Calculated properties

r2SCAN run on KNH2 (P21/m) finished: heat of formation = -0.42 eV/atom; vs experiment: formation enthalpy -128.9 kJ/mol, or -0.334 eV/atom (single crystal, 298 K)
r2SCAN run on B2 PdIn finished: heat of formation = -0.56 eV/atom; vs experiment: formation enthalpy -122.8 kJ/mol (powder, 320 K, liquid-tin solution calorimetry)
r2SCAN run on Ca2TaVO6 (P21/c, monoclinic) finished: heat of formation = -3.20 eV/atom
r2SCAN run on Na2Be2Ni7ScAl12O36 (Pm, monoclinic) finished: heat of formation = -2.42 eV/atom
r²SCAN+D4 run on LaZn3Bi2Sb (R3m, rhombohedral) finished: heat of formation = -0.33 eV/atom
r2SCAN run on V2ZnSn2 (Pcc2) finished: heat of formation = -0.04 eV/atom
r2SCAN run on GaV2O6 (P21/c) finished: heat of formation = -2.38 eV/atom
r2SCAN run on Sr2AlS3 (P2/c, monoclinic) finished: heat of formation = -1.92 eV/atom
r2SCAN run on HfNb2O5 (I-4m2) finished: heat of formation = -2.97 eV/atom
r²SCAN+rVV10 run on Ti2SnO5 (P-3, trigonal) finished: heat of formation = -2.86 eV/atom
r²SCAN+rVV10 run on Hf2O3Se (P21/m) finished: heat of formation = -3.04 eV/atom
r2SCAN run on Zr3Cu5 (C2/c) finished: heat of formation = -0.16 eV/atom
PBEsol run on Ni2Pd5Cu4Au (P4/mmm, tetragonal) finished: heat of formation = -0.06 eV/atom
r²SCAN+U run on V2MoO5 (P2/c, monoclinic) finished: heat of formation = -2.29 eV/atom
r²SCAN+rVV10 run on RhNb2O7 (P42/mnm, tetragonal) finished: heat of formation = -2.27 eV/atom
r2SCAN run on Zn3BN3 (P63/m) finished: heat of formation = -0.37 eV/atom
HSE06 run on NaOsWO6 (R3, rhombohedral) finished: heat of formation = -1.63 eV/atom
r²SCAN+U run on BaBiMnFeO5 (P4/nmm, tetragonal) finished: heat of formation = -2.00 eV/atom
r2SCAN run on BaScF (C2/c) finished: heat of formation = -2.04 eV/atom
r2SCAN run on SrZr2O5 (P63, hexagonal) finished: heat of formation = -3.53 eV/atom
r²SCAN+U run on CoNbF6 (Cmmm, orthorhombic) finished: heat of formation = -2.86 eV/atom
r2SCAN run on NdRh2Ge2 (I4/mmm) finished: heat of formation = -0.96 eV/atom
r2SCAN run on LaW4O12 (Im-3m, cubic) finished: heat of formation = -2.55 eV/atom
PBEsol run on Pd3TiS4 (Pm-3n) finished: heat of formation = -0.52 eV/atom